Calculated properties

hybrid DFT (HSE06) run on infinite-layer SrCuO2, Na incorporated on the Sr sublattice, substituted fraction x = 1/8 (remark: doubtful) finished: substitution energy = 3.8 eV
DD-r2SCANH run on K2YBiS4 (P2/m, monoclinic), neutral interstitial Y, 32 atoms per supercell (remark: doubtful: a hybrid seldom loses a moment, so this one has probably kept a false state from its start) finished: calculated largest energy gap near the Fermi level = 1.376 eV, calculated energy gap between occupied and unoccupied states = 0.000 eV, total spin magnetic moment of the cell = 0.000 μ_B, maximum local spin moment = 0.000 μ_B
DFT (r2SCAN) run on CdZn3O4 (P21), neutral Cd vacancy, 32-atom cell finished: calculated largest energy gap near the Fermi level = 0.998 eV, calculated energy gap between occupied and unoccupied states = 0.000 eV; vs experiment: CdZn3O4 (alloy, P63mc): band gap 2.46 eV (film, near-band-edge luminescence)
DFT (r2SCAN) run on Co2NiCu2 (R-3m, rhombohedral), (10-11) surface, 4.3 Å thick layer finished: mean distance to the closest neighbouring atom = 2.399 Å, film thickness (nucleus to nucleus) = 3.353 Å, minimum interatomic distance = 2.365 Å
MACE-MPA-0 (machine-learned potential) run on pyrite-type rhodium dioxide, (110) surface, 6.8 Å thick layer finished: γ_surf = 1.2 J m⁻²
WC run on CsFe2Sb2 (I4/mmm) (remark: doubtful: the cells may differ in a second way, such as a distortion that only some of them made, so their differences needn't come from the stated change) finished: total magnetic moment per atom = 0.8 μB/atom
hybrid DFT (HSE06) run on In3AlPAs3 (Pm, monoclinic), Pb incorporated on the Al sublattice, substituted fraction x = 1/4 finished: calculated largest energy gap near the Fermi level = 0.309 eV, calculated energy gap between occupied and unoccupied states = 0.000 eV
DFT-PBEsol run on FrGaP (Immm, orthorhombic), (100) surface, 7.7 Å thick layer finished: γ_surf = 0.7 J m⁻²
DFT-PBEsol run on Mn2Pt6Ni (Fmmm, orthorhombic), (001) surface, 17.4 Å thick layer (remark: not the ground state) finished: mean distance to the closest neighbouring atom = 2.598 Å, film thickness (nucleus to nucleus) = 15.43 Å, minimum interatomic distance = 2.559 Å
HISS run on Cd2HgS2Se (Cmc2_1, orthorhombic), (100) surface, 6.3 Å thick layer finished: ionization potential (IP) = 6.6 eV
DFT (r2SCAN) run on La4Au3Ag (Pm, monoclinic), Ba incorporated on the La sublattice (site 4 of 4), substituted fraction x = 1/16 finished: a-axis lattice constant = 5.962 Å, unit cell dimension b = 4.912 Å, lattice parameter c = 7.688 Å, average of the 7 shortest interatomic distances from the doping site = 3.327 Å, change in average atomic volume = 1.033 %
hybrid DFT (HSE06) run on Cu3SbTe2Se2 (C2, monoclinic) (remark: doubtful: it includes the strain energy of another functional's geometry) finished: mixing enthalpy with respect to I-42m Cu3SbSe4 and I-42m Cu3SbTe4 = 9.506 meV atom⁻¹
DFT (LDA) run on CaGa2O4 (Fd-3m), neutral Ga vacancy, 28-atom cell finished: total spin magnetic moment of the cell = 3 μ_B, maximum local spin moment = 0.440 μ_B
DFT-PBEsol run on La2Pt2Ge3 (P2_1/m, monoclinic), Ca incorporated on the La sublattice (9-fold site), substituted fraction x = 1/8 finished: density of electronic states g(E) within roughly 0.4 eV on either side of the Fermi level = 0.409 states/eV per atom
DFT-PBEsol run on CsTlZn2Sb2 (P-3m1) finished: volume = 31 Å3/atom
HSE06+D3(BJ) run on CuAuF5 (C2/c, monoclinic) finished: calculated largest energy gap near the Fermi level = 3.921 eV, calculated energy gap between occupied and unoccupied states = 3.921 eV, maximum local spin moment = 0.833 μ_B
DD-RSH-CAM run on LiHAlPO5 (P-1), Si substituting for Al (site 1 of 2), 1 in 4 finished: calculated largest energy gap near the Fermi level = 6.170 eV, calculated energy gap between occupied and unoccupied states = 3.120 eV, total spin magnetic moment of the cell = 1 μ_B, maximum local spin moment = 0.343 μ_B
DFT-PBEsol run on orthorhombic BTO, Er incorporated on the Ti sublattice, substituted fraction x = 1/8 finished: a-axis lattice constant = 3.985 Å, unit cell dimension b = 5.714 Å, lattice parameter c = 5.737 Å, average of the 6 shortest interatomic distances from the doping site = 2.128 Å, change in average atomic volume = 2.968 %
hybrid DFT (HSE06) run on SrMgAgSn2 (I-4m2), (100) surface, 11.5 Å film finished: work function Φ = 3.7 eV
hybrid DFT (HSE06) run on ZrAg4, (110) film, about 14 Å thick ({210} on the underlying cubic axes), with Au for the outermost Ag finished: work function Φ = 4.8 eV
DFT (LDA) run on WMo4S4Se6, Te incorporated on the Se sublattice (site 1 of 6) in a sheet, substituted fraction x = 1/12 finished: calculated largest energy gap near the Fermi level = 1.669 eV, calculated energy gap between occupied and unoccupied states = 1.669 eV
DFT (r2SCAN) run on ordered Hg0.5Zn0.5S (Pmc2_1, orthorhombic) finished: a-axis lattice constant = 3.951 Å, unit cell dimension b = 6.954 Å, lattice parameter c = 6.565 Å
hybrid DFT (HSE06) run on Cs2SrZn2S4 (C2/m, monoclinic), (010) surface, 8.1 Å thick layer finished: ionization potential (IP) = 4.8 eV
r2SCAN+rVV10 run on Cu2GeS3 (copper germanium sulfide) (Cmc2_1, orthorhombic), (100) surface, 11.0 Å thick layer finished: E_vac − E_CBM = 4.1 eV